ordered ZnGe₁.₅Sn₁.₅O₄ in P4mm, #99, on the lattice of Zn2Cd3Sn3O8
functional: HSE06
calculated Eg^dir: 2.246 eV

GeSiN2O in P21
functional: GLLB-SC
average electron effective mass: 0.44 mₑ

ScIn₃O₆ in R3, #146
functional: PET-OMat-S (machine-learned potential)
cell volume per atom: 13 Å³/atom

BaAl2HfO6 in R32, at 12 GPa
functional: PBE
cell volume per atom: 10 Å³/atom

ordered Ba₀.₅Sr₀.₅HfO₃ in P4/mmm, #123, at 6 GPa
functional: r2SCAN
cell volume per atom: 14 Å³/atom

AgGeAs in P4₂/mmc, #131
functional: PET-OMAD-S (machine-learned potential)
E_f: 0.4 eV per atom

MgZn₂O₃ in Cmc2₁, #36, Cmc21 order with 56% unlike pairs
functional: PBEsol
cell volume per atom: 12 Å³/atom

WAl in Cmcm, #63
functional: PET-OMat-S (machine-learned potential)
E_f: 0.1 eV per atom

Cs₂MnS₂ in Ibam, #72
functional: MACE-MPA-0 (machine-learned potential)
remark: not the ground state
cell volume per atom: 34 Å³/atom
experimental value: volume 33.54 Å³/atom (diffraction)

ordered Zr₀.₅Ti₀.₅O₂ in Cmmm, #65, +0.8% biaxial strain in the (100) plane
functional: PBE
remark: without LO-TO splitting
highest optical phonon frequency at Γ: 750 cm-1
experimental value: unstrained Zr0.5Ti0.5O2 (zirconium titanate, Zr/Ti disordered, Pbcn): highest zone-centre phonon 790 cm⁻¹ (powder, Raman spectroscopy)

Hf₂S₃O in P2₁, #4, -2.4% biaxial strain in the (001) plane
functional: PET-MAD-S 1.6 (machine-learned potential)
cell volume per atom: 18 Å³/atom

monoclinic Y₂O₃ in C2/m, #12
functional: PW91
calculated Eg^dir: 4.229 eV
experimental value: Y2O3 (Ia-3): band gap 5.6 eV (approximate value)

InBAlN₃ in P2₁, #4, -3.6% uniaxial strain along [010]
functional: PBEsol
cell volume per atom: 10 Å³/atom

MnWF₆ in R-3, #148, -0.8% biaxial strain in the (0001) plane
functional: PET-OMat-S (machine-learned potential)
cell volume per atom: 16 Å³/atom

Pd3HgCd3Sn in Pm, +1% biaxial strain in the (100) plane
functional: PBE
calculated band gap Eg: 0.0 eV

CaPb₂ in P6₃/mmc, #194, -3% biaxial strain in the (0001) plane, other dimensions held
functional: PBEsol
DOS within ~0.2 eV of EF: 0.498 states/eV per atom
total energy per atom referenced to zero strain: 23.45 meV atom⁻¹
average of the two in-plane principal stresses (tension taken as positive): -4.130 GPa

Ga₈N₅P₃ in P3m1, #156
functional: PBE
DOS within ~0.4 eV of EF: 0.274 states/eV per atom

zincblende GaSb in F-43m, #216, +0.8% uniaxial strain along [001]
functional: PBE+D3
total energy per atom referenced to zero strain: 0.283 meV atom⁻¹
uniaxial stress σ (positive in tension): 0.426 GPa

GeSi5 in P3m1
functional: GW (G0W0@PBE)
calculated Eg^dir: 1.892 eV

ordered ZnS₀.₈Se₀.₂ in R3m, #160
functional: MACE-MPA-0 (machine-learned potential)
remark: without LO-TO splitting
highest optical phonon frequency at Γ: 312 cm-1

ordered AuGaS₀.₅Se₁.₅ in P3m1, #156
functional: PBE+D3(BJ)
E_f: -0.1 eV per atom

chalcopyrite CuGaSe₂ in I-42d, #122, -0.5% uniaxial strain along [001]
functional: PBEsol+D3(BJ)
total energy per atom referenced to zero strain: 0.084 meV atom⁻¹
uniaxial stress σ (positive in tension): -0.250 GPa

GeSiO4 in Cm, -3% biaxial strain in the (100) plane, other dimensions held
functional: PBEsol
calculated Eg^dir: 4.392 eV

BiPN2Cl4 in Cm
functional: PBE+D3(BJ)
E_f: -0.2 eV per atom

ordered Hg₀.₅Zn₀.₅Se₀.₅Te₀.₅ in R3m, #160, -2% biaxial strain in the (10-10) plane
functional: Stillinger-Weber (force field)
total energy per atom referenced to zero strain: 6.143 meV atom⁻¹
average of the two in-plane principal stresses (tension taken as positive): -1.775 GPa

Pd₃Pt₃Si₂ in Pmmm, #47
functional: BLYP
cell volume per atom: 16 Å³/atom

ScTaO₄ in I4₁md, #109
functional: PET-OMat-S (machine-learned potential)
Voigt–Reuss–Hill shear modulus: 90.67 GPa
VRH Young's modulus: 235.1 GPa
c11: 404.6 GPa
c12: 19.45 GPa
c13: 124.9 GPa
c33: 402.0 GPa

1T-SnSe₂ in P-3m1, #164, +1.5% biaxial strain in the (0001) plane
functional: SevenNet-0+D3(BJ) (machine-learned potential)
remark: without LO-TO splitting
highest optical phonon frequency at Γ: 190 cm-1

Ga₂AsBi in P3m1, #156, +2% uniaxial strain along [1-100]
functional: PBE
total energy per atom referenced to zero strain: 1.998 meV atom⁻¹
uniaxial stress σ (positive in tension): 1.238 GPa

ordered Ba₀.₅Sr₀.₅RuO₃ in Imm2, #44
functional: PBE
unit-cell parameter a: 5.663 Å
length of lattice vector b: 7.997 Å
unit cell dimension c: 5.704 Å
density ρ: 6.726 g/cm^3
mean distance to the closest neighbouring atom: 2.132 Å
distance from ruthenium to the closest atom in its first coordination shell: 2.010 Å

Gd2CuO4 in I4/mmm, on the lattice of Pr2CuO4
functional: PW91
remark: doubtful
DOS within ~0.2 eV of EF: 0.115 states/eV per atom
spin polarisation in the vicinity of the Fermi level: 14.02 %

Ir2GaBi in P-6m2
functional: PBEsol
calculated band gap Eg: 0.0 eV